Computed values

rhombohedral Zr2Co2AsSb (R3m) by GW (G₀W₀@PBEsol) -> calculated band-gap energy 1.3 eV
rock-salt indium(II) telluride, under biaxial strain of +0.5% in the (001) plane by r²SCAN -> electronic density of states near the Fermi level (within about 0.2 eV) 0.472 states/eV per atom, strain energy per atom 0.340 meV/atom, direction-averaged in-plane stress σ_ip (positive for tension) 0.309 GPa
rhombohedral In4GaBi5 (R3m), under biaxial strain of +0.75% in the (0001) plane by PBE -> strain perpendicular to the (0001) plane -0.535 %
cubic MnRhNiSi (F-43m) by PET-OMat-S (machine-learned potential) -> formation energy per atom -0.4 eV/atom
tetragonal dimanganese arsenide (P4/nmm), +2.4% [110] uniaxial strain, lateral dimensions fixed by PBEsol -> average nearest-neighbor distance 2.420 Å, smallest first-neighbour distance of manganese 2.417 Å, longest Mn bond length in the first coordination shell 3.169 Å
beta-germanium(IV) nitride (P63/m), under biaxial strain of -1.5% in the (0001) plane by revTPSS -> calculated band-gap energy 2.1 eV
monoclinic GeSi7 (Pm) by LDA (remark: without LO-TO splitting) -> maximum zone-center phonon frequency (no LO-TO splitting) 508 1/cm
orthorhombic PbAl2HfO6 (Imm2) by PBE -> CBM effective mass 1.14 m0
tetragonal aluminium tantalate (P-4m2) by rSCAN -> formation energy per atom -3.0 eV/atom
CdPb3O4, two-dimensional structure by HSE06@PBE (remark: doubtful) -> E_vac − E_VBM 5.1 eV
NiFePBr, two-dimensional structure, +1.6% in-plane uniaxial strain perpendicular to the shortest lattice vector, other dimensions fixed by optB88-vdW -> electronic density of states near the Fermi level (within about 0.2 eV) 0.630 states/eV per atom
C15 ZrZn2 (Fd-3m), P = 6 GPa by SCAN -> volume 15 Å³/atom [experiment: ZrZn2 (Fd-3m) at ambient pressure: volume 16.86 Å³/atom (diffraction)]